Within DFT (r2SCAN), SrCd2 (Imma, no. 74) is found to have a volume of 29.0 Å³/atom. In experiments on SrCd2 (Imma), the volume is 28.46 Å³/atom (diffraction).
Within DFT (r2SCAN), Ba2Os3Ir9P4 (I4mm, no. 107) is found to have a volume of 17.3 Å³/atom.
monoclinic FePO4 was studied in r2SCAN+U, where its volume equals 13.8 Å³/atom. Experiment gives it a volume of 13.69 Å³/atom (295 K, diffraction).
Within r2SCAN+rVV10, Y3SBr7 (P3m1) is found to have a volume of 32.4 Å³/atom.
Within DFT (r2SCAN), double perovskite Ba2YbRuO6 is found to have a volume of 14.3 Å³/atom.
Within PBE0, Li2CO3 (C2221) is found to have a volume of 9.9 Å³/atom. In the lab, Li2CO3 (C2/c) shows a volume of 9.74 Å³/atom (diffraction).
Within rev-vdW-DF2, PI4Br (P-43m, no. 215) is found to have a volume of 44.2 Å³/atom.
LaCrGe3 (P63/mmc, no. 194) was studied in DFT (PBE), where its volume equals 19.2 Å³/atom. As measured, it has a volume of 19.20 Å³/atom (295 K, diffraction).
Within DFT (r2SCAN), double perovskite La2CoFeO6 (P21/c, no. 14) is found to have a volume of 11.6 Å³/atom.
Within DFT (r2SCAN), Tl2HgSnSe4 (I-42m, no. 121) is found to have a volume of 29.0 Å³/atom.
Within r2SCAN+rVV10, ordered Mg0.5Cd0.5Zr3 (P4/mmm, no. 123) is found to have a volume of 22.5 Å³/atom.
VBrCl (P3m1, no. 156) was studied in r2SCAN+rVV10, where its volume equals 23.1 Å³/atom.
Within r2SCAN+rVV10, β-LuBO3 is found to have a volume of 11.2 Å³/atom. In the lab, it shows a volume of 11.31 Å³/atom (diffraction).
Within DFT (r2SCAN), LaLuSc2O6 (Pmc21, no. 26) is found to have a volume of 12.6 Å³/atom.
Within DFT (r2SCAN), TlVWO6 (Ima2, no. 46) is found to have a volume of 14.8 Å³/atom.
Within DFT (r2SCAN), Li3VS4 (I-42m, no. 121) is found to have a volume of 19.6 Å³/atom.